SrMg₂PbGe (space group I4mm, tetragonal); r2SCAN; ρ: 5.244 g/cm³; nearest-neighbor distance averaged over all atoms: 2.940 Å; unit-cell edge length a: 4.623 Å; unit-cell edge length c: 36.98 Å; mean distance between the lead site and the 5 closest atoms: 2.954 Å
K₂PbSnO₄ (space group P-6m2, hexagonal); r2SCAN; ρ: 4.864 g/cm³; nearest-neighbor distance averaged over all atoms: 2.215 Å; unit-cell edge length a: 4.049 Å; unit-cell edge length c: 11.26 Å; mean distance between the potassium site and the 5 closest atoms: 2.602 Å
BaSrNiSbO₆ (space group F-43m, cubic), (001) plane strained biaxially by -1%; r2SCAN; ρ: 6.757 g/cm³; nearest-neighbor distance averaged over all atoms: 2.122 Å; minimum distance from Sr to its nearest neighbors: 2.776 Å; longest Sr–X distance (X = first-shell neighbor): 2.802 Å; strain component in the direction normal to (001): 0.854 %
CsAgO (space group I4/mmm, tetragonal); HSE06; ρ: 5.117 g/cm³; nearest-neighbor distance averaged over all atoms: 2.374 Å; unit-cell edge length a: 10.36 Å; unit-cell edge length c: 6.213 Å; mean distance between the silver site and the 2 closest atoms: 2.053 Å [observed: a = 10.243, c = 6.168 Å; CsAgO (KAgO type, I-4): density = 5.26 g/cm³ (X-ray density)]